Simulation summary

Task: estimate the r2SCAN+D3(BJ) result for TiV2Se6 (C2/m, no. 12) (remark: doubtful: it includes the strain energy of another functional's geometry).
Answer: heat of formation -0.98 eV per atom

Task: estimate the PBEsol result for Pt7Au2 (P-31m, no. 162).
Answer: heat of formation 0.04 eV per atom

Q: What does r2SCAN+D3(BJ)-ATM give for an isolated sheet of BiIn2Sb3Te9 (Cm, no. 8) (1 layer) (remark: doubtful: it includes the strain energy of another functional's geometry)?
A: The heat of formation is -0.18 eV per atom.

Q: What does PBEsol give for Hf4CuZn (P4/mmm)?
A: The heat of formation is -0.17 eV per atom.

Q: What does PET-OMat-S (machine-learned potential) give for Sc4Ta2B3C (P1, no. 1)?
A: The heat of formation is -0.31 eV per atom.

Q: What does PBEsol give for SrCoAsO6 (P312, no. 149)?
A: The heat of formation is -1.61 eV per atom.

Task: estimate the HSE06 result for V9Cu (Cmmm, no. 65) (remark: doubtful: it includes the strain energy of another functional's geometry).
Answer: heat of formation 0.00 eV per atom

Q: What does OFR2 give for CaPtAs (P-6m2, no. 187) (remark: doubtful: it includes the strain energy of another functional's geometry)?
A: The heat of formation is -1.04 eV per atom.

Q: What does rVV10 give for Nb2Mo3S7Se3 (Cm)?
A: The heat of formation is -0.94 eV per atom.

Task: estimate the PBEsol result for Cs2H2SSe (P-1, no. 2).
Answer: heat of formation -0.76 eV per atom

Experiment gives MgCN2 (R-3m) a formation enthalpy of -60.3 kcal/mol (298 K).
Q: What does r²SCAN give for MgCN2 (P63/mmc)?
A: The heat of formation is -0.78 eV per atom.

Task: estimate the PBEsol result for Ta6W5Ru (Immm, no. 71).
Answer: heat of formation -0.17 eV per atom

In experiments on TaB2 (P6/mmm), the formation enthalpy is -189 kJ/mol (at 298 K, by fluorine bomb calorimetry).
Task: estimate the PET-MAD-S 1.6 (machine-learned potential) result for TaB2 (tantalum diboride) (I4_1/amd, no. 141).
Answer: heat of formation -0.69 eV per atom

Task: estimate the SevenNet-l3i5 (machine-learned potential) result for Hf3Zr3TiN7 (I4mm, no. 107).
Answer: heat of formation -1.73 eV per atom

Q: What does TM give for NbPdGa (I4mm) (remark: doubtful: it includes the strain energy of another functional's geometry)?
A: The heat of formation is -0.51 eV per atom.

Q: What does PBEsol give for NiRu2Cu2Al5 (Cm, no. 8)?
A: The heat of formation is -0.34 eV per atom.

Task: estimate the HSE06 result for ordered Zr0.8Ti0.2In (P4/mmm, no. 123) (remark: doubtful: it includes the strain energy of another functional's geometry).
Answer: heat of formation -0.37 eV per atom

Q: What does r²SCAN give for Ba6MoWO12 (R-3)?
A: The heat of formation is -2.85 eV per atom.

Experimentally, ScRh3 (Pm-3m) has a formation enthalpy of -206.8 kJ/mol (powder, direct synthesis calorimetry).
Q: What does HSE06 give for ScRh3 (Pm-3m, no. 221) (remark: doubtful: it includes the strain energy of another functional's geometry)?
A: The heat of formation is -0.78 eV per atom.

Task: estimate the HSE06 result for CaPt3P (I4mm, no. 107) (remark: doubtful: it includes the strain energy of another functional's geometry).
Answer: heat of formation -0.97 eV per atom

Task: estimate the PBEsol result for MnFeAl2 (Fm-3m, no. 225).
Answer: heat of formation -0.27 eV per atom

Task: estimate the PET-MAD-S 1.6 (machine-learned potential) result for Pb2HgSnTe4 (P2/m).
Answer: heat of formation -0.34 eV per atom

Task: estimate the PBEsol result for YHf2Rh3 (P4/mmm, no. 123).
Answer: heat of formation -0.84 eV per atom

Q: What does HSE06 give for Au4Si (I-42m, no. 121) (remark: doubtful: it includes the strain energy of another functional's geometry)?
A: The heat of formation is -0.02 eV per atom.